At the GFN1-xTB (tight binding) level, B₇N₄P₃ in R3m (-0.75% equibiaxial strain in (0001)) shows a calculated band gap of 1.14 eV. At the r2SCAN+rVV10 level, niobium diselenide in R3̄m (cell parameters taken from NbS₂) shows a calculated band gap of 0.00 eV. Experimentally, unstrained NbSe2 (P63/mmc) has a band gap of 0 eV (a metal, no gap). According to DFT (LDA), ordered Ga₀.₂₅Al₀.₇₅N in Cm has a calculated band gap of 3.63 eV. Experiment gives Ga0.25Al0.75N (alloy, wurtzite, P63mc) a band gap of 5.25 eV (film, 300 K, deep-UV photoluminescence). According to revTPSS, In4NP2Sb in P-4m2 (+6.75% shear strain between [001] and [100]) has a calculated band gap of 0.00 eV. At the DFT-PBEsol level, CsMnI3 in P63/mmc (+3.6% shear strain between [1-100] and [0001]) shows a calculated band gap of 1.77 eV. At the DFT (LDA) level, CuAlAsCl in R3m shows a calculated band gap of 0.00 eV. According to DFT (LDA), ordered Mg₀.₅Zn₀.₅O in P3̄m1 has a calculated band gap of 1.94 eV. Experimentally, Mg0.5Zn0.5O (alloy, P63mc) has a band gap of 4.5 eV (film). According to DFT-HSE06, ordered Ge₀.₇₅Si₀.₂₅ in P6̄m2 (+1% strain applied along the [0001] axis) has a calculated band gap of 0.67 eV. According to AM05, cubic vanadium monoxide (remark: not the ground state; doubtful) has a calculated band gap of 0.00 eV. According to rSCAN, Ga₃Al₂BN₆ in Cm (P = 4 GPa) has a calculated band gap of 3.75 eV. At the GW (G0W0 from PBE) level, α-CsCl in Pm-3m (-1% biaxial strain in the (111) plane) shows a calculated band gap of 7.78 eV. When unstrained CsCl (Pm-3m) is measured, the band gap is 8.3 eV. According to optB88-vdW, a two-dimensional crystal of cobalt(II) bromide has a calculated band gap of 0.00 eV.